{"formula": "LiOH", "sg": "P4/nmm", "xc": "r2SCAN+D4", "density-of-states mass of the electrons [mₑ]": 0.68, "electrons' least distance to the next band, among the states near their edge [eV]": 2.23, "electron mass in the lightest direction [mₑ]": 0.68, "electron mass in the heaviest direction [mₑ]": 0.72, "electrons' distance to the next band at their edge [eV]": 2.25, "density-of-states mass of the holes [mₑ]": 5.25}
{"formula": "LiBaSb", "sg": "P63/mmc", "xc": "r2SCAN+rVV10", "density-of-states mass of the electrons [mₑ]": 1.12, "electron mass in the lightest direction [mₑ]": 0.32, "electron mass in the heaviest direction [mₑ]": 0.84, "electrons' distance to the next band at their edge [eV]": 0.48, "density-of-states mass of the holes [mₑ]": 0.61, "hole mass in the lightest direction [mₑ]": 0.34}
{"formula": "BiTeBr", "sg": "P3m1", "xc": "r2SCAN+rVV10", "density-of-states mass of the electrons [mₑ]": 0.26, "electron mass in the lightest direction [mₑ]": 0.17, "electron mass in the heaviest direction [mₑ]": 0.79, "electrons' distance to the next band at their edge [eV]": 0.86, "density-of-states mass of the holes [mₑ]": 1.59, "hole mass in the lightest direction [mₑ]": 0.73, "expt.": "electron mass 0.16 m_e (in the basal plane, Shubnikov-de Haas oscillations)"}
{"formula": "Ga4P4Se3S13", "sg": "P1", "xc": "r2SCAN+rVV10", "density-of-states mass of the electrons [mₑ]": 0.94, "electron mass in the lightest direction [mₑ]": 0.58, "electron mass in the heaviest direction [mₑ]": 1.44, "electrons' distance to the next band at their edge [eV]": 0.52, "density-of-states mass of the holes [mₑ]": 0.90, "hole mass in the lightest direction [mₑ]": 0.63}